Simulation summary

## PtNi3Si4 in Pm, -1% biaxial strain in the (001) plane
DFT (PBEsol) results
volume: 12.5 Å³/atom

## trigonal ScRhLi₂O₄ in P3̄m1, at 7.5 GPa
SevenNet-0+D3(BJ) (machine-learned potential) results
volume: 11.6 Å³/atom

## hexagonal Fe₃Li₂TeO₈ in P6₃mc
DFT (r2SCAN) results
remark: doubtful: the cell isn't fully relaxed
volume: 10.5 Å³/atom

## orthorhombic indium monosulfide (InS) in Pnma
PET-OMAD-S (machine-learned potential) results
volume: 22.9 Å³/atom
experiment: volume = 23.28 Å³/atom (diffraction)

## TiPt4Al in F-43m
MACE-MPA-0 (machine-learned potential) results
volume: 16.8 Å³/atom

## SnPtS2Se2 in Pm
PBE+D3(BJ) results
volume: 21.2 Å³/atom

## orthorhombic zirconium monosilicide (ZrSi) in Cmmm
DFT (r2SCAN) results
volume: 18.3 Å³/atom
experiment: ZrSi (Cmcm): volume = 17.49 Å³/atom (diffraction)

## tetragonal NiCoIrSi₆ in I4mm
MACE-MPA-0 (machine-learned potential) results
volume: 14.0 Å³/atom

## trigonal B₂NP in P3m1, +1% uniaxial strain along [1-100]
DFT-LDA results
volume: 8.6 Å³/atom

## cubic NbZrF₆ in Fm3̄m, +1.5% biaxial strain in the (001) plane
DFT (PBEsol) results
volume: 18.0 Å³/atom

## rhombohedral Ni₃SO₆ in R3
DFT (PBE) results
remark: not the ground state
volume: 9.5 Å³/atom

## tetragonal Ga₂Pd₂Sr in I4/mmm
DFT-LDA results
remark: doubtful: it relaxed to a cell whose proportions differ from the given one's by over 8%
volume: 18.8 Å³/atom

## cubic Cu₃Ag₂Se₄ in P4̄3m, +0.8% biaxial strain in the (001) plane
DFT-LDA results
volume: 21.1 Å³/atom

## Ag2ZnIn2S5 in P3m1
PBE+D3(BJ) results
volume: 24.3 Å³/atom

## tetragonal PbRuSr₂O₆ in I4/m
MACE-MPA-0 (machine-learned potential) results
volume: 14.5 Å³/atom

## B8 barium monoxide, -0.5% biaxial strain in the (0001) plane
MACE-MPA-0 (machine-learned potential) results
volume: 21.5 Å³/atom

## monoclinic ZrGeSi₄N₈ in Pm
MACE-MPA-0 (machine-learned potential) results
volume: 12.0 Å³/atom

## cubic indium(III) nitride (InN) in F4̄3m, +2% uniaxial strain along [111]
DFT-LDA results
volume: 15.4 Å³/atom
experiment: unstrained InN (P63mc): volume = 15.39 Å³/atom (diffraction)

## orthorhombic AlB₃N₄ in Imm2, at 0.5 GPa
PET-OMat-S+D3(BJ) (machine-learned potential) results
volume: 10.4 Å³/atom

## orthorhombic ordered BaZr₀.₅Ti₀.₅O₃ in Pmm2, -2% biaxial strain in the (001) plane
SevenNet-0+D3(BJ) (machine-learned potential) results
volume: 13.9 Å³/atom

## tetragonal TaPV₂O₁₀ in P4
DFT (PBEsol) results
volume: 11.8 Å³/atom

## orthorhombic TaWSiN in Pmm2
DFT-LDA results
volume: 12.9 Å³/atom

## tetragonal ordered Mg₀.₅Cd₀.₅SnP₂ in I4̄, +3% biaxial strain in the (001) plane
DFT (PBEsol) results
volume: 25.5 Å³/atom

## monoclinic ordered Ga₀.₅Al₀.₅As in Cm, -1% biaxial strain in the (001) plane
PET-OMat-S (machine-learned potential) results
volume: 23.4 Å³/atom